DFT results

Task: estimate the LDA result for MgPbSeTe [P3m1].
Answer: hole mass (harmonic mean over directions) 0.496 m_e

Q: What does PET-OMat-S (machine-learned potential) give for Y2Au2MgSn [P3m1]?
A: The bulk modulus is 64 GPa.

Q: What does PET-OMat-S (machine-learned potential) give for MoO3Pb [Pm-3m] (P = 20 GPa)?
A: The volume is 12 Å³ per atom.

Task: estimate the r2SCAN+rVV10 result for Pd4Si3V2 [Amm2] (remark: doubtful: it includes the strain energy of another functional's geometry).
Answer: energy of formation -0.4 eV per atom

Task: estimate the PBEsol result for YAl3O6 [R-3].
Answer: mean electron mass 0.56 electron masses

Q: What does PBE give for ScYGaN3 [Cm] (on the lattice of ScInGaN3)?
A: The calculated band gap is 2.2 eV.

Q: What does PET-OMat-S (machine-learned potential) give for cubic As2Ni (remark: without LO-TO splitting)?
A: The top optical phonon is 265 cm⁻¹.

Task: estimate the PBE result for Ge6Ir6Nb [P6/mmm].
Answer: density of states within about 0.4 eV of the Fermi level 0.416 states/eV per atom

Task: estimate the LDA+U result for Pb2TiSnO6 [I4/m] (remark: doubtful).
Answer: hole mass (harmonic mean over directions) 0.619 m_e

Q: What does r2SCAN give for Ni6Ge2P [P-62m] (+2% biaxial strain in the (0001) plane, other dimensions held)?
A: The density of states within about 0.2 eV of the Fermi level is 0.227 states/eV per atom.

Task: estimate the PET-OMat-S (machine-learned potential) result for Al3As3N8 [Pm].
Answer: bulk modulus 122 GPa

Q: What does PBEsol give for GeHf3O8 [Cmmm] (remark: doubtful)?
A: The mean electron mass is 0.75 electron masses.

Task: estimate the GFN1-xTB (tight binding) result for γ-BrCu ((111) in-plane biaxial strain of +1%).
Answer: hole mass (harmonic mean over directions) 2.133 m_e, energy relative to the unstrained cell 1.076 meV/atom and mean in-plane stress, positive in tension 0.710 GPa
When unstrained BrCu (F-43m) is measured, the hole mass is 1.4 m_e.

Task: estimate the PBE result for elpasolite Cl6Cs2LaLi (P = 1 GPa).
Answer: volume 30 Å³ per atom

Q: What does MACE-MPA-0 (machine-learned potential) give for AlAsGaSb [R3m] ((0001) in-plane biaxial strain of +1.6%)?
A: The energy relative to the unstrained cell is 5.005 meV/atom and the mean in-plane stress, positive in tension is 1.851 GPa.

Task: estimate the PBE+U result for SrHoMn4O7 [Cmc21].
Answer: lattice constant a 6.342 Å, lattice constant b 11.47 Å and lattice constant c 10.70 Å

Q: What does r2SCAN give for hexagonal Rb3Sb?
A: The calculated band gap is 0.4 eV.
When Rb3Sb (cubic) is measured, the band gap is 1.0 eV (p-type photocathode).

Q: What does AM05 give for Mo2W [P-3m1]?
A: The lowest optical phonon at the zone centre (negative if imaginary) is 178.8 cm⁻¹.

Task: estimate the GW (G0W0 from PBE) result for sylvite (ClK).
Answer: calculated band gap 8.1 eV
As measured, it has a band gap of 8.5 eV.

Task: estimate the PBE result for BaHf2O6Sr [Pmm2] ((100) in-plane biaxial strain of +3%) (remark: doubtful).
Answer: mean electron mass 0.60 electron masses

Task: estimate the rigid-ion Morse (force field) result for Ba2O6TiZr [P4mm] ((001) in-plane biaxial strain of +1%) (remark: doubtful).
Answer: volume 14 Å³ per atom

Task: estimate the AM05 result for CaO3Zr [P4mm] (in the PbZrO3 lattice).
Answer: calculated band gap 3.2 eV

Q: What does rSCAN give for NbO6RuSr2 [I4/m] ((001) in-plane biaxial strain of -1.5%)?
A: The density of states within about 0.2 eV of the Fermi level is 0.283 states/eV per atom, the spin polarisation near the Fermi level is -99.70 % and the largest spin moment on one atom is 0.818 μB.

Task: estimate the r2SCAN+D4 result for CuO2Zn [P3m1].
Answer: density of states within about 0.4 eV of the Fermi level 0.684 states/eV per atom

Q: What does PET-OMat-S (machine-learned potential) give for Hf2O8TiW [Pm]?
A: The volume is 12 Å³ per atom.

Task: estimate the PBE0@PBE result for ferroelectric LiTaO3 [R3c] (+1% biaxial strain in the (0001) plane, other dimensions held).
Answer: calculated band gap 6.2 eV
As measured, unstrained LiTaO3 (R3c) has a band gap of 4.53 eV (powder, diffuse reflectance).

Q: What does PBEsol give for Al4PSb3 [P-4m2] (shear strain of +1.5% between the [001] and [110] directions)?
A: The energy relative to the unstrained cell is 0.744 meV/atom and the shear stress is 0.592 GPa.

Q: What does PBEsol give for NiAs-type PV?
A: The density of states within about 0.2 eV of the Fermi level is 0.599 states/eV per atom.

Task: estimate the r2SCAN result for Ti2WGe6 [C222].
Answer: longest distance from W to its first shell of neighbours 2.833 Å

Task: estimate the PBEsol result for CCrNTi [R3m] (remark: not the ground state).
Answer: energy of formation -0.8 eV per atom

Q: What does SevenNet-0 (machine-learned potential) give for AgCoF6K2 [Fm-3m]?
A: The bulk modulus is 42 GPa.

Task: estimate the MACE-MPA-0+D3(BJ) (machine-learned potential) result for MgZn2O3 [P3m1] (P3m1 order with 17% unlike pairs).
Answer: energy of formation -2.0 eV per atom